Task: estimate the PBEsol result for Sr$_2$RuNbO$_6$ (C2/m).
Answer: lattice constant a 9.681 Å, lattice constant b 5.579 Å, lattice constant c 5.618 Å, density 6.250 g/cm³, mean distance to the nearest neighbour 2.099 Å and β of the conventional cell 125.4 °

Task: estimate the GFN1-xTB (tight binding) result for GeC (germanium carbide) (P3m1) (biaxially strained by -4.5% in the (0001) plane).
Answer: volume 12 Å³/atom

Q: What does PBEsol give for Nb$_2$WMo$_2$ (C2/m) (-1.2% [010] uniaxial strain)?
A: The calculated band gap is 0.0 eV.

Q: What does PBE give for matlockite-type BaFCl (P4/nmm) (biaxially strained by +2.4% in the (001) plane)?
A: The calculated band gap is 5.5 eV.

Q: What does PBEsol give for Mn$_2$IrPd (C2/m) (+2% biaxial strain parallel to (001), zero out-of-plane strain)?
A: The magnetic moment is 0.0 μB/atom.

Task: estimate the LDA result for ordered Ge$_{1.5}$Si$_{1.5}$N$_4$ (C2) ([010], [001] shear strain component = +4.5%).
Answer: mean distance to the nearest neighbour 1.747 Å, shortest distance from N to its first shell of neighbours 1.710 Å and longest distance from N to its first shell of neighbours 1.859 Å

Q: What does LDA give for ordered RuGe$_{0.5}$Si$_{0.5}$ (Fm$\bar{3}$m)?
A: The volume is 13 Å³/atom.

Task: estimate the PBEsol result for BaCaVO$_4$ (I4mm) (biaxially strained by -3% in the (100) plane) (remark: doubtful).
Answer: energy relative to the unstrained cell 18.99 meV/atom

Q: What does PET-OMAD-S (machine-learned potential) give for TaNb$_4$CN$_4$ (P3m1)?
A: The volume is 11 Å³/atom.

Q: What does PET-OMat-S (machine-learned potential) give for wurtzite copper(I) chloride (P6$_3$mc) (biaxially strained by -3% in the (0001) plane)?
A: The volume is 19 Å³/atom.
Experimentally, unstrained CuCl (P63mc) has a volume of 21.25 Å³/atom (diffraction).

Q: What does MACE-MPA-0+D3(BJ) (machine-learned potential) give for HfSn$_3$S$_8$ (C2/m)?
A: The volume is 22 Å³/atom.

Task: estimate the PBEsol result for WMoAl10 (P312) (+2.25% shear strain between [11-20] and [1-100]) (remark: doubtful).
Answer: energy relative to the unstrained cell 2.141 meV/atom